Calculated properties

Sb₂SSe₂ (R3̄m, rhombohedral), nanosheet, 2L by DFT-LDA → E_vac − E_CBM 5.22 eV
SrMnBi₂ (C2, monoclinic), neutral V_{Bi} (8-fold site), 32-atom cell, chemical potentials of the pure elements by DFT (PBEsol) (remark: doubtful) → formation energy E_f 1.02 eV
(101̄1)-oriented SrZn₂ surface (P6/mmm, hexagonal), 14.2 Å slab by r2SCAN meta-GGA → density of states within about 0.2 eV of the Fermi energy 0.800 states/eV per atom
NaCdAs (Pnma, orthorhombic) by r2SCAN meta-GGA → unit-cell parameter a 7.546 Å, b-axis lattice constant 4.465 Å, lattice parameter c 8.068 Å [observed: a = 7.576, b = 4.471, c = 8.044 Å (diffraction, on the paper's own axes)]
LaCaAu2Ga2 (C2/m) by SOGGA → density of states within about 0.4 eV of the Fermi energy 0.638 states/eV per atom
SrRh₆SiAs₃ (P6̄m2, hexagonal) by AM05 → density of states within about 0.4 eV of the Fermi energy 0.453 states/eV per atom
(100)-oriented BaPd₂Al₅ surface (Immm, orthorhombic), 10.4 Å slab by DFT (PBEsol) → density of states within about 0.2 eV of the Fermi energy 0.592 states/eV per atom
ordered Cd₀.₂₅Zn₀.₇₅Se₀.₂₅Te₀.₇₅ (R3m, rhombohedral), Bi_{Te} (site 3 of 3), substitution level 1/12 by DFT (PBEsol) → substitution energy E_sub 1.82 eV
Ti₄CuGaN₂ (P6̄m2, hexagonal) by HSE06 hybrid DFT → density of states within about 0.4 eV of the Fermi energy 0.356 states/eV per atom
Sc₈C₅ (C2/m, monoclinic), Zr_{Sc} (site 2 of 3), substitution level 1/16 by r2SCAN+SOC → substitution energy E_sub -0.17 eV
Ni3Sb2As2 (P21/c), (010) surface, 6.4 Å film by HISS → density of states within about 0.2 eV of the Fermi energy 0.583 states/eV per atom
La4Pt (I4/m), neutral La interstitial, 25-atom cell, Pt-rich by DFT-LDA (remark: doubtful: it includes the strain energy of another functional's geometry) → formation energy E_f -0.08 eV
CaIn₅O₈ (F4̄3m, cubic), Zn_{In} (4-fold site), substitution level 1/20 by r2SCAN meta-GGA → unit-cell parameter a 9.234 Å, average of the 4 shortest interatomic distances from the doping site 2.082 Å, atomic volume change ΔΩ/Ω0 -1.371 %
NiAl₂ (I4/mmm, tetragonal) by DFT (PBEsol) → density of states within about 0.2 eV of the Fermi energy 0.396 states/eV per atom
In2Ga2SeTe3 (P3m1) by DFT-LDA → calculated ε(lowest unoccupied) − ε(highest occupied) 0.155 eV
Ba₂CaFeO₆ (Fm3̄m, cubic) by HSE06 hybrid DFT → maximum site-projected spin moment 2.642 μB
(100)-oriented AmOCl surface (P4/nmm, tetragonal), 7.9 Å slab by DFT (PBEsol) → average nearest-neighbor distance ⟨dNN⟩ 2.437 Å, geometric slab thickness excluding atomic radii 6.046 Å, separation of the closest pair of atoms 2.169 Å
BPSe₄ (I4̄, tetragonal), neutral Pᵢ, 30-atom cell, chemical potentials of the pure elements by DFT (PBEsol) → formation energy E_f 1.70 eV
HfIn2 (P4/mmm), Ge substituting for In, 1 in 16 by rMS-RPBEl (remark: doubtful: it includes the strain energy of another functional's geometry) → substitution energy E_sub -0.24 eV
RhPtNiAl₃ (P4mm, tetragonal), Pb_{Al} (next to 5 Al, 4 Ni and 4 Pt), substitution level 1/12 by r2SCAN meta-GGA → density of states within about 0.4 eV of the Fermi energy 0.358 states/eV per atom
(112̄0)-oriented Pt₂PdNi₄ surface (R3m, rhombohedral), 6.6 Å slab by r2SCAN+rVV10 → density of states within about 0.2 eV of the Fermi energy 0.717 states/eV per atom, spin polarisation near the Fermi level -51.89 %, maximum site-projected spin moment 1.249 μB
ScHf₄N₅ (R3̄m, rhombohedral), neutral V_{N} (site 3 of 3), cell size N_atoms = 30 by DFT (PBEsol) → density of states within about 0.4 eV of the Fermi energy 0.286 states/eV per atom
PrNiON (Pmmm, orthorhombic) by HSE06 hybrid DFT → maximum site-projected spin moment 1.887 μB
(110)-oriented Hf₃TaMn₄ surface (P4/mmm, tetragonal), 4.4 Å slab by DFT (PBEsol) → specific surface energy 2.33 J m-2